Simulation summary

rev-vdW-DF2 predicts that TaCrTe4 (space group No. 10) (ferromagnetic configuration) has a net magnetization of 0.4 Bohr magnetons per atom. PBE gives VTaCN (space group No. 25) a net magnetization of 0.0 Bohr magnetons per atom. PBEsol gives NbCoAl2 (space group P4/mmm) (remark: doubtful) a net magnetization of 0.1 Bohr magnetons per atom. r²SCAN gives Cu3Co (space group No. 123) a net magnetization of 0.4 Bohr magnetons per atom. PBE predicts that NiPdCoFe3 (space group No. 38) has a net magnetization of 1.8 Bohr magnetons per atom. r²SCAN gives Ni2SeO4 (space group No. 91) a net magnetization of 0.0 Bohr magnetons per atom. PBEsol predicts that Ni3MgO4 (space group No. 166) (ε_biax = +2.4% in the (11-20) plane) has a net magnetization of 0.0 Bohr magnetons per atom. r²SCAN gives VTiNb2S8 (space group No. 8) a net magnetization of 0.2 Bohr magnetons per atom. vdW-DF predicts that layered Li2MnO3 (space group C2/m) (-1.5% biaxial strain in the (001) plane) has a net magnetization of 0.0 Bohr magnetons per atom. PBEsol predicts that TiZnNd2O6 (space group No. 123) (under an applied pressure of 10 GPa) has a net magnetization of 0.6 Bohr magnetons per atom. PBE gives MnTiB3C (space group No. 55) a net magnetization of 0.0 Bohr magnetons per atom. LDA predicts that CuCrSeTe (space group No. 156) (+0.8% uniaxial deformation along [0001]) has a net magnetization of 0.8 Bohr magnetons per atom. r²SCAN predicts that Sr2MnO4 (space group I4/mmm) (+2% uniaxial strain along [110], other dimensions held) has a net magnetization of 0.0 Bohr magnetons per atom. PBE+U gives Sr4Mn2O7 (space group Cmce) a net magnetization of 0.0 Bohr magnetons per atom. PW91 gives KFe2S6 (space group Fd-3m) (remark: not the ground state) a net magnetization of 0.4 Bohr magnetons per atom. HSE06 gives V2In2O3S3 (space group No. 5) (ferromagnetic configuration) a net magnetization of 0.4 Bohr magnetons per atom. LDA predicts that CoMnSb2As2 (space group No. 6) (under an applied pressure of 16 GPa) has a net magnetization of 0.1 Bohr magnetons per atom. PBE gives Sc2TiLaO6 (space group No. 121) a net magnetization of 0.1 Bohr magnetons per atom. r²SCAN predicts that Ni3PtCo3Fe (space group No. 99) has a net magnetization of 1.4 Bohr magnetons per atom. LDA gives CoCuMg14O16 (space group No. 123) a net magnetization of 0.0 Bohr magnetons per atom. PBE+U gives Cr3MoCa4O12 (space group No. 1) a net magnetization of 0.1 Bohr magnetons per atom. PBE gives L10 NiFe (space group P4/mmm) a net magnetization of 1.6 Bohr magnetons per atom. As measured, Fe0.5Ni0.5 (alloy, Fm-3m) has a saturation moment per atom of 1.69 μB (experimental value quoted from Swartzendruber et al.). LDA gives NiCo5Ta2Ti2 (space group No. 99) a net magnetization of 0.0 Bohr magnetons per atom. PBE predicts that ordered MnSe0.5Te0.5 (space group No. 166) (shear strain of +2.4% between the [11-20] and [1-100] directions) has a net magnetization of 0.0 Bohr magnetons per atom. PBE0 predicts that GaTiCl6 (space group No. 146) has a net magnetization of 0.1 Bohr magnetons per atom. PBE+U gives In6Cr2SnO8 (space group Immm) a net magnetization of 0.5 Bohr magnetons per atom. r2SCAN+rVV10 predicts that Ni2PtPd (space group No. 10) has a net magnetization of 0.6 Bohr magnetons per atom. revPBE gives CrNbO4 (chromium niobate) (space group No. 65) (+1.5% uniaxial deformation along [010]) a net magnetization of 0.5 Bohr magnetons per atom. r²SCAN gives Mn2PdPtNi4 (space group Pmm2) a net magnetization of 1.4 Bohr magnetons per atom. PBEsol predicts that FePtPdNi (space group Pmmm) (-2% uniaxial strain along [001]) has a net magnetization of 1.2 Bohr magnetons per atom. r²SCAN gives YBaCuMnO5 (space group P4mm) a net magnetization of 0.4 Bohr magnetons per atom. PBE gives TaTiN2 (space group Pmm2) a net magnetization of 0.0 Bohr magnetons per atom.